Computed values

In experiments on PdS2 (Pbca), a = 5.46, b = 5.541, c = 7.531 Å (diffraction, on the paper's own axes). With r2SCAN meta-GGA, we obtain for orthorhombic PdS$_2$ an a-axis lattice constant of 5.477 Å, a unit-cell parameter b of 5.566 Å and a length of lattice vector c of 7.895 Å.
Experiment gives Ag2GeIn2Se6 (Cc) a = 12.692, b = 7.492, c = 12.644 Å (on the paper's own axes). With PBE0, we obtain for Ag$_2$GeIn$_2$Se$_6$ (space group Cc) an a-axis lattice constant of 12.920 Å, a unit-cell parameter b of 7.640 Å, a length of lattice vector c of 12.850 Å and an angle β between lattice vectors a and c of 109.16 °.
Experiment gives NiSe2 (Pa-3) a = 5.95 Å (pyrite type). Calculations on penroseite (NiSe$_2$) with DFT-LDA yield an a-axis lattice constant of 5.775 Å.
Measurements on CaMg2Bi2 (P-3m1) find a = 4.724, c = 7.651 Å (173 K, diffraction). Calculations on CaMg2Bi2 (space group P-3m1) with revTPSS yield an a-axis lattice constant of 4.760 Å and a length of lattice vector c of 7.640 Å.
Measurements on B2Ho (P6/mmm) find a = 3.281, c = 3.813 Å (AlB2 type, polycrystal, X-ray diffraction). Calculations on AlB2-type B$_2$Ho with r2SCAN+D3 yield an a-axis lattice constant of 3.266 Å and a length of lattice vector c of 3.813 Å.
Calculations on Au$_2$K$_2$S$_4$Sn (space group P$\bar{1}$) with HSEsol yield an a-axis lattice constant of 7.306 Å, a unit-cell parameter b of 8.199 Å, a length of lattice vector c of 9.135 Å, a unit-cell parameter α of 72.18 °, an angle β between lattice vectors a and c of 82.61 ° and a unit cell angle ∠(a, b) of 68.86 °.
Experiment gives BaSe (Fm-3m) a = 6.59 Å (rock salt). Calculations on rock salt BaSe (space group Fm$\bar{3}$m) with DFT (PBE) yield an a-axis lattice constant of 6.657 Å.
When Cs4Ge(P2Se6)2 (Pca21) is measured, a = 14.327, b = 7.62, c = 24.63 Å (293 K, diffraction, on the paper's own axes). With PBE0, we obtain for Cs4Ge(P2Se6)2 (space group Pca21) (remark: it relaxed far from the starting structure) an a-axis lattice constant of 15.243 Å, a unit-cell parameter b of 7.835 Å and a length of lattice vector c of 25.221 Å.
Experimentally, CuFeO2 (R-3m) has a = 3.03, c = 17.13 Å (delafossite). Calculations on delafossite CuFeO$_2$ (space group R$\bar{3}$m) with BEEF-vdW yield an a-axis lattice constant of 3.087 Å and a length of lattice vector c of 17.294 Å.
In experiments on FeMo2O8Rb (P-3m1), a = 5.69, c = 7.48 Å. With vdW-DF3-opt2, we obtain for FeMo$_2$O$_8$Rb (space group P$\bar{3}$m1) an a-axis lattice constant of 5.710 Å and a length of lattice vector c of 7.345 Å.
Measurements on MnCO3 (R-3c) find a = 4.771, c = 15.664 Å (calcite type). Calculations on rhodochrosite (manganese carbonate) (space group #167) with optB88-vdW yield an a-axis lattice constant of 4.785 Å and a length of lattice vector c of 15.509 Å.
When CdI6Tl4 (P4/mnc) is measured, a = 9.229, c = 9.605 Å (293 K, diffraction). Calculations on CdI$_6$Tl$_4$ (space group P4/mnc) with r2SCAN0 yield an a-axis lattice constant of 9.302 Å and a length of lattice vector c of 9.833 Å.
In experiments on TlAgTe2 (I-4m2), a = 3.92, c = 15.22 Å (298 K). Calculations on TlAgTe2 (space group I-4m2) with MS2 yield an a-axis lattice constant of 3.351 Å and a length of lattice vector c of 19.642 Å.
Experimentally, CTh (Fm-3m) has a = 5.342 Å (B1 (NaCl)). With DFT (PBE), we obtain for B1 CTh an a-axis lattice constant of 5.348 Å.
When ErSi (Cmcm) is measured, a = 4.195, b = 10.353, c = 3.779 Å (diffraction, on the paper's own axes). Calculations on ErSi (space group Cmcm) with DFT-LDA yield an a-axis lattice constant of 4.141 Å, a unit-cell parameter b of 10.223 Å and a length of lattice vector c of 3.735 Å.
In experiments on CaSe (Fm-3m), a = 5.91 Å (rocksalt). Calculations on rock salt CaSe with AM05 yield an a-axis lattice constant of 5.889 Å.
When Al3H6KO14S2 (R-3m) is measured, a = 7.02, c = 17.223 Å (alunite). Calculations on alunite (Al$_3$H$_6$KO$_{14}$S$_2$) with DFT-LDA yield an a-axis lattice constant of 6.911 Å and a length of lattice vector c of 16.598 Å.
In the lab, Ba4Cu3Ge20 (Pm-3n) shows a = 10.676 Å (diffraction). With vdW-DF2, we obtain for clathrate-I Ba$_4$Cu$_3$Ge$_{20}$ an a-axis lattice constant of 11.206 Å.
Experimentally, BrCuSe3 (Pmna) has a = 14.363, b = 4.488, c = 7.696 Å (diffraction, on the paper's own axes). Calculations on BrCuSe$_3$ (space group Pmna) with AM05 yield an a-axis lattice constant of 14.275 Å, a unit-cell parameter b of 4.990 Å and a length of lattice vector c of 7.431 Å.
Experiment gives O7Sn2Ta2 (Fd-3m) a = 10.47 Å (diffraction). Calculations on pyrochlore O$_7$Sn$_2$Ta$_2$ with B3LYP yield an a-axis lattice constant of 10.723 Å.
When P2SiZn (I-42d) is measured, a = 5.4, c = 10.44 Å. With vdW-DF2, we obtain for chalcopyrite P$_2$SiZn an a-axis lattice constant of 5.534 Å and a length of lattice vector c of 10.727 Å.
When CsSnI3 (Pnma) is measured, a = 10.35, b = 4.763, c = 17.684 Å (300 K, diffraction, on the paper's own axes). With DFT (PBE), we obtain for CsSnI3 (space group Pnma) (remark: it relaxed far from the starting structure) an a-axis lattice constant of 8.949 Å, a unit-cell parameter b of 12.508 Å and a length of lattice vector c of 8.679 Å.
Measurements on ClFeO (Pmmn) find a = 3.302, b = 3.78, c = 7.917 Å (diffraction, on the paper's own axes). Calculations on ClFeO (space group Pmmn) with r2SCAN+rVV10 yield an a-axis lattice constant of 3.316 Å, a unit-cell parameter b of 3.722 Å and a length of lattice vector c of 7.849 Å.
Experiment gives BaTe (Fm-3m) a = 7.005 Å (B1). With HSE06 hybrid DFT, we obtain for rock-salt BaTe (space group Fm-3m) an a-axis lattice constant of 7.039 Å.
As measured, BaCuTeF (P4/nmm) has a = 4.43, c = 9.371 Å (cell quoted from ICSD entry 245624). Calculations on BaCuTeF (space group P4/nmm) with r2SCAN meta-GGA yield an a-axis lattice constant of 4.422 Å and a length of lattice vector c of 9.415 Å.
Experimentally, Ba5In4S7Te4 (Imm2) has a = 4.376, b = 39.11, c = 7.345 Å (293 K, diffraction, on the paper's own axes). Calculations on Ba$_5$In$_4$S$_7$Te$_4$ (space group Imm2) with vdW-DF2 yield an a-axis lattice constant of 4.512 Å, a unit-cell parameter b of 40.631 Å and a length of lattice vector c of 7.640 Å.
In experiments on N2O6Sr (Pa-3), a = 7.78 Å (293 K). With HSEsol, we obtain for N$_2$O$_6$Sr (space group Pa$\bar{3}$) an a-axis lattice constant of 7.717 Å.
Measurements on Fe2Ta (P63/mmc) find a = 4.8, c = 7.84 Å (MgZn2 type (C14)). Calculations on Fe$_2$Ta (space group P6$_3$/mmc) with DFT (PBE) yield an a-axis lattice constant of 4.778 Å and a length of lattice vector c of 7.877 Å.
Measurements on Fe2LuO4 (R-3m) find a = 3.441, c = 25.28 Å (diffraction). Calculations on Fe$_2$LuO$_4$ (space group R$\bar{3}$m) with revPBE yield an a-axis lattice constant of 3.454 Å and a length of lattice vector c of 25.539 Å.
As measured, As2CdGe (I-42d) has a = 5.943, c = 11.217 Å (chalcopyrite, 298 K). With DFT (PBE), we obtain for chalcopyrite As$_2$CdGe an a-axis lattice constant of 6.055 Å and a length of lattice vector c of 11.483 Å.
When Co2GaV (Fm-3m) is measured, a = 5.783 Å (L2_1 cubic full Heusler, 300 K, powder XRD). Calculations on Heusler Co$_2$GaV with vdW-DF-cx yield an a-axis lattice constant of 5.696 Å.
When B2CNi2Y (I4/mmm) is measured, a = 3.527, c = 10.553 Å (100 K). Calculations on B$_2$CNi$_2$Y (space group I4/mmm) with r2SCANh yield an a-axis lattice constant of 3.528 Å and a length of lattice vector c of 10.261 Å.